Formula & Space group & Case & Method & Remark & Result & measured \\
\hline
Co2Zn2Nb2O9 & P-3c1 & - & PBE+U & - & average volume per atom 11 Å³/atom & - \\
Al2 B1 In1 N4 & P3m1, #156 & - & PBE & - & average volume per atom 11 Å³/atom & - \\
rutile RuO$_{2}$ & - & - & GFN1-xTB (tight binding) & - & C$_{44}$ 72.99 GPa; VRH Poisson's ratio 0.322 & - \\
Ba1 Bi1 Cl1 O2 & Cmcm, #63 & - & HSEsol & - & computed energy gap 4.4 eV & band gap 3.71 eV (powder, UV-vis diffuse reflectance) \\
Cs2 Te3 & Cmc2$_{1}$, #36 & - & MACE-MPA-0 (machine-learned potential) & doubtful: it relaxed to a cell whose proportions differ from the given one's by over 8% & bulk modulus 10 GPa & - \\
Hf & P6/mmm & - & PBE & - & average volume per atom 22 Å³/atom & Hf (P63/mmc): volume 22.35 Å³/atom (diffraction) \\
Cl1 Cs1 I1 K1 & R3m, #160 & - & r2SCAN & - & E$_{form}$ -2.0 eV/atom & - \\
Cu1 O1 S1 Sr1 & Pm, #6 & uniaxially strained by -2% along [100] & MACE-MPA-0 (machine-learned potential) & - & elastic strain energy 1.270 meV per atom; uniaxial stress (+ tensile, − compressive) -1.087 GPa & - \\